MnCoPt$_6$Ni$_6$ [No. 8]
functional: MACE-MPA-0 (machine-learned potential)
B$_0$: 214 GPa

PtPdIr6Si4 [Pm]
functional: r2SCAN+rVV10
calculated bandgap: 0.00 eV

SrMg$_2$P$_2$O$_8$ [No. 148]
functional: MACE-MPA-0 (machine-learned potential)
min. optical phonon freq. at Γ (imag. as negative): 47.70 cm^-1

RbTiBr$_3$ [No. 194]
functional: DFT-PBEsol
D(E) averaged from about 0.2 eV below to about 0.2 eV above E$_F$: 0.540 states/eV per atom
spin polarization P close to the Fermi level: 77.54 %
max. atomic spin moment m$_s$: 1.041 μ_B

Pb$_3$CdSSe$_3$ [No. 44], ε = +2% along [100], all other strain components zero
functional: DFT-PBEsol
directional harmonic mean hole mass ⟨1/m$_h$*⟩⁻¹: 0.246 m0

MgGa2Te4 [Ama2]
functional: DFT (r2SCAN)
calculated bandgap: 0.56 eV

rock-salt CdS [Fm-3m]
functional: GW (G₀W₀@PBE)
calculated bandgap: 0.87 eV
experiment: CdS (phase not stated): band gap = 2.4 eV (bulk crystal)

HfTi$_2$S$_6$ [No. 12]
functional: PBEsol+DMFT
maximum PM-phase persistent d-shell moment: 0.031 μ_B
largest instantaneous d-electron local moment: 1.400 μ_B

NaBiTi$_2$O$_6$ [No. 12]
functional: ωB97X
calculated direct band gap: 8.562 eV
experiment: Bi0.5Na0.5TiO3 (rhombohedral perovskite, R3c): band gap = 3.07 eV (powder, UV-vis absorption)

LiNbO3-type ZnGeO$_3$, ε$_{biax}$ = -2.4% in the (11$\bar{2}$0) plane
functional: DFT-PBEsol
median of the optical transition energies: 9.269 eV
total energy per atom referenced to zero strain: 14.15 meV atom⁻¹
mean in-plane stress σ$_∥$ (positive = tensile): -9.961 GPa

SbPbF$_7$ [No. 2]
functional: rVV10
remark: doubtful
directional harmonic mean hole mass ⟨1/m$_h$*⟩⁻¹: 3.258 m0

La$_6$Sn$_3$O$_2$ [No. 139], ε$_{biax}$ = +1.6% in the (001) plane
functional: BEEF-vdW
D(E) averaged from about 0.4 eV below to about 0.4 eV above E$_F$: 0.648 states/eV per atom
total energy per atom referenced to zero strain: 4.973 meV atom⁻¹
mean in-plane stress σ$_∥$ (positive = tensile): 1.643 GPa

Fe$_9$Al$_2$Pt [No. 164]
functional: DFT-PBEsol
D(E) averaged from about 0.4 eV below to about 0.4 eV above E$_F$: 1.027 states/eV per atom
spin polarization P close to the Fermi level: -10.30 %
max. atomic spin moment m$_s$: 2.279 μ_B

HgInAsSe [No. 160]
functional: DFT (r2SCAN)
cell volume per atom: 29.1 Å³ per atom

A15 Zr$_3$Au, ε$_{biax}$ = +1.5% in the (111) plane
functional: DFT (r2SCAN)
length of lattice vector a: 5.535 Å
ρ: 9.223 g cm⁻³
mean nearest-neighbor separation: 2.840 Å
distance from gold to the closest atom in its first coordination shell: 3.057 Å
d$_{max}$ from Au to its first coordination shell: 3.131 Å
relative change in the (111) interplanar spacing: -1.677 %
experiment: unstrained Zr3Au (A15, Pm-3n): a = 5.482 Å

Y$_4$HfN$_5$ [No. 87]
functional: BEEF-vdW
cell volume per atom: 14.0 Å³ per atom

Au$_5$Zn$_3$ [No. 123]
functional: r2SCAN+SOC
D(E) averaged from about 0.2 eV below to about 0.2 eV above E$_F$: 0.230 states/eV per atom

TiMo$_2$Al$_2$ [No. 127], -3.6% equibiaxial strain in (110), other strain components zero
functional: DFT (r2SCAN)
D(E) averaged from about 0.2 eV below to about 0.2 eV above E$_F$: 0.313 states/eV per atom
total energy per atom referenced to zero strain: 59.22 meV atom⁻¹
mean in-plane stress σ$_∥$ (positive = tensile): -18.58 GPa

NbMoCo [No. 8]
functional: r2SCAN+rVV10
D(E) averaged from about 0.4 eV below to about 0.4 eV above E$_F$: 0.969 states/eV per atom

Sc$_2$Zn [No. 139]
functional: AM05
remark: doubtful: it includes the strain energy of another functional's geometry
E$_f$: -0.22 eV atom⁻¹

PbWSSe3 [Pm]
functional: hybrid DFT (HSE06)
remark: doubtful: it includes the strain energy of another functional's geometry
E$_f$: -0.25 eV atom⁻¹

Ta$_3$WS$_6$ [No. 146]
functional: DFT-PBEsol
ρ: 8.918 g cm⁻³
mean nearest-neighbor separation: 2.422 Å
length of lattice vector a: 5.670 Å
unit-cell edge length c: 18.44 Å
mean distance d$_{avg}$ of the 4 nearest atoms from the S site: 2.447 Å

PF$_3$ [No. 173]
functional: HSE06+D3(BJ)
calculated direct band gap: 7.547 eV

C$_4$H$_8$N$_{10}$O$_8$ [No. 2], pressurized to 1.5 GPa
functional: DFT (LDA)
cell volume per atom: 8.3 Å³ per atom
experiment: C4H8N10O8 (P-1) at ambient pressure: volume = 9.79 Å³/atom (296 K, diffraction)

C$_7$H$_3$F$_2$P [No. 11]
functional: r2SCAN+D3(BJ)
calculated bandgap: 2.77 eV

Ba$_2$PdNiSb$_2$ [No. 187]
functional: MACE-MPA-0 (machine-learned potential)
polycrystalline shear modulus in the Voigt-Reuss-Hill approximation: 20.99 GPa
Hill-averaged Young's modulus: 55.09 GPa
elastic tensor component C$_{11}$: 95.40 GPa
elastic tensor component C$_{12}$: 58.44 GPa
elastic tensor component C$_{13}$: 25.56 GPa
elastic tensor component C$_{33}$: 58.70 GPa

Y$_2$Ir$_6$Al [No. 12]
functional: DFT (r2SCAN)
D(E) averaged from about 0.2 eV below to about 0.2 eV above E$_F$: 0.677 states/eV per atom

In3Y4BN8 [P3m1], at 2.5 GPa
functional: DFT-PBEsol
cell volume per atom: 15.4 Å³ per atom

ordered Sn$_{0.5}$Si$_{1.5}$O$_3$ [No. 146]
functional: r2SCAN+rVV10
remark: doubtful: two programs disagree under rev-vdW-DF2
unit-cell edge length c: 18.87 Å

La$_3$Ag$_3$Sb$_4$ [No. 220]
functional: PET-OMat-S (machine-learned potential)
polycrystalline shear modulus in the Voigt-Reuss-Hill approximation: 33.69 GPa
Hill-averaged Young's modulus: 85.94 GPa
elastic tensor component C$_{11}$: 105.0 GPa
elastic tensor component C$_{12}$: 43.13 GPa
elastic tensor component C$_{44}$: 35.65 GPa
ν$_H$: 0.275

Y$_2$BiO$_2$ [No. 139], pressurized to 5 GPa
functional: DFT-PBEsol
D(E) averaged from about 0.2 eV below to about 0.2 eV above E$_F$: 0.117 states/eV per atom

AgCuSe6 [C2/m]
functional: r2SCAN+rVV10
E$_f$: 0.00 eV atom⁻¹